Simulation summary

formula & symmetry & case & method & calculated E$_g$ (direct) [eV] & experiment \\
\hline
InGa$_3$Al$_2$N$_6$ & Cm & uniaxial strain ε = +2% along [100] & GGA-PBEsol & 1.618 & - \\
GeZr$_2$O$_6$ & C222 & - & HSEsol & 6.191 & - \\
MgZn3O4 & Amm2 & - & HSE06@PBE & 2.975 & MgZn3O4 (alloy, P63mc): band gap 3.83 eV (film, optical absorption) \\
ordered Sr$_{0.5}$Ca$_{0.5}$TiO$_3$ & I$\bar{4}$2m & - & MS2 & 2.618 & - \\
ordered Cd$_{0.75}$Zn$_{0.25}$S & P$\bar{4}$3m & at 6 GPa & GW (G₀W₀@PBE) & 2.379 & - \\
LuAl$_3$O$_6$ & R3 & - & GGA-PBEsol & 5.033 & - \\
ordered Ge$_{2.5}$Si$_{0.5}$N$_4$ & I$\bar{4}$ & - & WC & 2.350 & - \\
Tl$_9$Sb$_2$AsS$_9$ & P3m1 & +2% biaxial strain parallel to (11$\bar{2}$0) & HSE06@PBE & 2.178 & - \\
MoO$_2$Br$_2$ & - & sheet, under an in-plane biaxial strain of -0.5% & HSE06@PBE & 2.631 & - \\
Si2CN4 & Aea2 & - & HSE06@PBE & 5.811 & - \\
ordered Hf$_{0.5}$Zr$_{0.5}$O$_2$ & Pmmn & at 3 GPa & GGA-PBE & 4.177 & - \\
ordered Ga$_{0.75}$Al$_{0.25}$P$_{0.875}$As$_{0.125}$ & P3m1 & +2.25% biaxial strain parallel to (0001) & HSE06@PBE & 1.740 & - \\
antifluorite Rb$_2$S & - & - & GW (G₀W₀@PBE) & 4.040 & - \\
cubic CsCdBr$_3$ & - & - & HSE & 2.323 & CsCdBr3 (P63/mmc): optical gap 4.1 eV (experimental value quoted from earlier work) \\
ordered Ga$_{0.75}$Al$_{0.25}$N & R$\bar{3}$m & biaxially strained by +1.5% in the (0001) plane, cell otherwise fixed & r²SCAN+D3(BJ) & 1.713 & Ga0.75Al0.25N (alloy, P63mc): band gap 3.95 eV (film, 106 nm, 300 K, spectroscopic ellipsometry) \\
high tridymite (SiO$_2$) & - & -0.8% biaxial strain parallel to (10$\bar{1}$0) & HSE06@PBE & 7.215 & unstrained SiO2 (P42/mnm): optical gap 8.75 eV (single crystal, 290 K, optical absorption threshold) \\
ordered Mg$_{0.5}$Zn$_{0.5}$Se$_{0.25}$Te$_{0.75}$ & Fmm2 & uniaxial [100] strain of -1.5%, laterally clamped & HSE06@PBE & 2.304 & - \\
BaCd$_2$P$_2$ & P$\bar{3}$m1 & - & HSE03 & 1.340 & band gap 1.46 eV (powder, photoluminescence) \\
InAlSb2 & P-4m2 & +2.4% uniaxial strain along [001] & r²SCAN & 0.810 & - \\
Rb$_5$PH$_2$ & P4/mmm & - & PBEsol+D3(BJ) & 0.453 & - \\
Al$_2$O$_3$ & R$\bar{3}$ & uniaxial strain ε = -1% along [0001] & GW (G₀W₀@PBE) & 8.639 & unstrained Al2O3 (corundum, R-3c): band gap 9.1 eV (300 K, normal-incidence specular reflectance) \\
SnGeO2 & - & sheet, +2.4% uniaxial strain along a shortest lattice vector & GGA-PBE & 3.106 & - \\
matlockite-type BaFBr & P4/nmm & +2.4% uniaxial strain along [110] & HSE & 6.095 & unstrained BaFBr (P4/nmm): optical gap 7.6 eV (excitation spectrum threshold) \\
MgHgZnS$_3$ & P3m1 & -0.8% biaxial strain parallel to (0001) & HSE & 1.984 & - \\